Calculated properties

## Li2Hg3S4 in P-1
PBEsol, on the structure from r2SCAN+rVV10, of the electrons alone results
refractive index n (PBEsol): 2.623
birefringence at the GGA-PBEsol level: 0.539

## KMnFeP2 in P42/mmc
r2SCAN+rVV10 results
formation energy per atom: -0.6 eV per atom

## LiMgAuSn in F-43m, spin-unpolarized
DFT-r2SCAN results
volume per atom: 18 Å^3/atom
experiment: LiMgAuSn (F-43m): volume 16.89 Å³/atom (diffraction)

## SmMnCoSi2 in I-4m2
DFT-r2SCAN results
K0: 108 GPa

## WSeS in R3m
rev-vdW-DF2 results
mass per unit volume: 8.46 g cm⁻³
E_hull (compound itself excluded from the hull): 12 meV/atom

## CaBeC in P63/mmc
DFT-r2SCAN results
net magnetic moment μ: 0.0 μB/atom

## Mo6Mn6P7 in P-6
DFT-r2SCAN results
volume per atom: 14 Å^3/atom

## MnNi4Ge in C2/m
r2SCAN+rVV10 results
largest site-resolved magnetic moment: 3.43 μ_B
magnetization: 0.00 T
modulus of the electron spin polarization P(EF): 0.0 %
energy of the lowest non-ferromagnetic order relative to the ferromagnetic state: -51.5 meV per magnetic atom

## Sr2CdWO6 in R-3
r2SCAN+rVV10 results
mass per unit volume: 6.96 g cm⁻³
E_hull (compound itself excluded from the hull): 13 meV/atom
E_coh per atom: 5.75 eV per atom

## EuMg(CO3)2 in R-3
DFT-r2SCAN results
mass per unit volume: 4.30 g cm⁻³
E_hull (compound itself excluded from the hull): 13 meV/atom
E_coh per atom: 5.91 eV per atom

## MnO in I-4m2
DFT-r2SCAN results
net magnetic moment μ: 0.0 μB/atom

## Lu3PtAu2In3 in P-62m
DFT-r2SCAN results
shear modulus: 50 GPa
Young's modulus of elasticity: 130 GPa

## BaZn2Sb2 in I4/mmm
r2SCAN+rVV10 results
net magnetic moment μ: 0.0 μB/atom

## NaV2O4 in I41/amd
DFT-r2SCAN results
computed Eg: 0.0 eV

## Nd2Ru4Si3P in P4mm
DFT-r2SCAN results
volume per atom: 17 Å^3/atom

## NaBiP2S6 in R3
r2SCAN+rVV10 results
volume per atom: 23 Å^3/atom

## TaW3C in P4/nmm
DFT-r2SCAN results
formation energy per atom: -0.3 eV per atom

## ZnAl2S4 in Fd-3m
DFT-PBEsol results
formation energy per atom: -1.1 eV per atom

## Y2(OH)2F4·3H2O in C2/m
r2SCAN+rVV10 results
net magnetic moment μ: 0.0 μB/atom

## KCu2Se2 in I4/mmm
r2SCAN+rVV10 results
formation energy per atom: -0.6 eV per atom

## RbMo3S3 in P63/m
DFT-r2SCAN results
mass per unit volume: 4.91 g cm⁻³
E_coh per atom: 4.73 eV per atom

## Lu2BC2 in I4/mmm
DFT-r2SCAN results
volume per atom: 13 Å^3/atom

## KPd2F6 in R-3
DFT-HSE06 results
formation energy per atom: -1.7 eV per atom

## cubic Rb2SnBr6
r2SCAN+rVV10 results
energy change ΔE on giving off solid Br: 0.98 eV per atom
mass of bromine liberated in step 1 relative to initial sample mass: 20.8 %

## TlMnO(OH)3 in P-1
r2SCAN+U+rVV10 results
formation energy per atom: -1.3 eV per atom

## Mn8Co3Ni3Cu2 in Pm-3m
DFT-r2SCAN results
formation energy per atom: -0.2 eV per atom

## TaNb2Os4Ir in Amm2
DFT-r2SCAN results
computed Eg: 0.0 eV

## Mo2O3(PO4)2 in C2/m
r2SCAN+U results
mass per unit volume: 3.63 g cm⁻³
E_hull (compound itself excluded from the hull): 11 meV/atom

## YFe2S2 in P-3m1
DFT-r2SCAN results
computed Eg: 0.0 eV

## Pt3Sb2 in Ibam
r2SCAN+D4 results
volume per atom: 19 Å^3/atom

## BiCrO3 in I-42d
r2SCAN+U results
mass per unit volume: 8.13 g cm⁻³
E_hull (compound itself excluded from the hull): 184 meV/atom
DOS at the Fermi level: 0.47 per eV per atom
experiment: BiCrO3 (perovskite, C2/c): density 8.715 g/cm³ (from unit-cell volume)

## Na3WO3F3 in R3
DFT-r2SCAN results
formation energy per atom: -2.7 eV per atom